Computed values

1. Al6GaP3As4 (R3m): HSE06 volume per atom 22 Å3/atom
2. ordered In0.6Al0.4N (I-4m2): LDA volume per atom 13 Å3/atom
3. InGa3S4 (Pm): PET-OMAD-S (machine-learned potential) volume per atom 21 Å3/atom
4. cesium sodium indium bromide (CsNaIn2Br4) (P2/m): r2SCAN volume per atom 38 Å3/atom
5. barium cadmium oxide (BaCdO2) (P3_121): BEEF-vdW volume per atom 21 Å3/atom; vs expt.: BaCdO2 (Pnma): volume = 16.86 Å³/atom (diffraction)
6. barium copper arsenide (BaCu4As2) (R-3m): LDA volume per atom 17 Å3/atom; vs expt.: volume = 18.09 Å³/atom (diffraction)
7. InGa5P4As2 (P3m1): GFN1-xTB (tight binding) volume per atom 23 Å3/atom
8. TlSnBr3 (R3c): vdW-DF-cx (remark: doubtful: it relaxed to a cell whose proportions differ from the given one's by over 8%) volume per atom 36 Å3/atom
9. ScZrV2Bi2 (I4mm): r2SCAN+SOC volume per atom 21 Å3/atom
10. vanadium niobium tungsten carbide (VNbWC3) (I4mm), +1% uniaxial strain along [100]: r2SCAN+SOC volume per atom 10 Å3/atom
11. Sn2BO3Br (P321): PET-OMAD-S (machine-learned potential) volume per atom 19 Å3/atom
12. AgCNS (C2/c), at 8 GPa: PET-MAD-S 1.6+D3(BJ) (machine-learned potential) volume per atom 14 Å3/atom; vs expt.: AgCNS (C2/c) at ambient pressure: volume = 17.71 Å³/atom (diffraction)
13. CoSnSi (F-43m): r2SCAN+rVV10 volume per atom 16 Å3/atom
14. nickel cobalt antimonide (Ni6CoSb) (P-6m2): r2SCAN volume per atom 12 Å3/atom
15. Ca2NH (R3m): PBEsol volume per atom 16 Å3/atom; vs expt.: Ca2NH (Fd-3m): volume = 16.28 Å³/atom (293 K, diffraction)
16. Ba2InPO6 (Fm-3m): LDA volume per atom 12 Å3/atom
17. Tl3VO4 (Imm2): PBEsol volume per atom 19 Å3/atom
18. CsCl-type PdIn, -0.8% uniaxial strain along [110]: PBEsol volume per atom 17 Å3/atom
19. InGa3N3As (Cm), +2% biaxial strain in the (010) plane: HSE06 volume per atom 15 Å3/atom
20. Zr2N2Te (P6_3/mmc), at 10 GPa: PBEsol volume per atom 15 Å3/atom
21. zirconium tantalum niobium nitride (ZrTaNb2N4) (Pmm2): PBEsol volume per atom 11 Å3/atom
22. gray tin (Sn): mBEEF volume per atom 35 Å3/atom; vs expt.: volume = 34.19 Å³/atom (diffraction)
23. SrPtZn2 (R3m): r2SCAN+SOC volume per atom 22 Å3/atom
24. InAl3N2P2 (P3m1): PBEsol volume per atom 16 Å3/atom